When In3Ga2AlSb6 in P3m1 is calculated with DFT-PBEsol, the volume per atom is 31.7 Å³/atom.
Experimentally, LiNbO2 (P63/mmc) has a volume of 9.66 Å³/atom (diffraction). We ran PBE+D3(BJ) on LiNbO2 in P3m1 and found that its volume per atom is 9.7 Å³/atom.
When MoCo in Pm-3m is calculated with DFT-r2SCAN, the volume per atom is 13.5 Å³/atom.
We ran GFN1-xTB (tight binding) on Ga5AlN6 in R3 (uniaxial strain ∥ [0001]: -1%) and found that its volume per atom is 12.8 Å³/atom.
When GaAlBP3 in P3m1 is calculated with PET-MAD-S 1.6 (machine-learned potential), the volume per atom is 17.4 Å³/atom.
When In3P2As in P3m1 is calculated with DFT-PBE, the volume per atom is 27.3 Å³/atom.
When ordered TiS1.75Te0.25 in Pm (under biaxial strain of +1% in the (001) plane) is calculated with PBE+D3(BJ), the volume per atom is 19.6 Å³/atom.
We ran DFT-r2SCAN on NbZr2O6 in P-3m1 and found that its volume per atom is 10.8 Å³/atom.
We ran MACE-MPA-0 (machine-learned potential) on Na2HI in P4/mmm (pressure: 1 GPa) and found that its volume per atom is 23.6 Å³/atom.
We ran DFT-PBEsol on TiTaC in Imma (under biaxial strain of +0.75% in the (001) plane) and found that its volume per atom is 13.2 Å³/atom.
We ran PET-MAD-S 1.6 (machine-learned potential) on Pb2SbBr in P3m1 and found that its volume per atom is 38.6 Å³/atom.
We ran PET-OMat-S (machine-learned potential) on CdHg5S6 in Pm (-2.25% biaxial strain in the (001) plane) and found that its volume per atom is 26.1 Å³/atom.
Experimentally, unstrained Zr (P63/mmc) has a volume of 23.28 Å³/atom (diffraction). We ran DFT-PBE on hexagonal close-packed Zr (uniaxial strain ∥ [0001]: -0.5%) and found that its volume per atom is 23.4 Å³/atom.
Experiment gives RbI (Fm-3m) at ambient pressure a volume of 49.47 Å³/atom (diffraction). When rock-salt RbI (pressure: 3 GPa) is calculated with PET-OMAD-S (machine-learned potential), the volume per atom is 40.6 Å³/atom.
We ran DFT-r2SCAN on ordered Sn0.25Si0.25Ge0.5 in Cm (under biaxial strain of +2% in the (001) plane) and found that its volume per atom is 25.4 Å³/atom.
We ran DFT-PBEsol on InGaPSb in Pm (uniaxial strain ∥ [100]: -0.75%) and found that its volume per atom is 26.7 Å³/atom.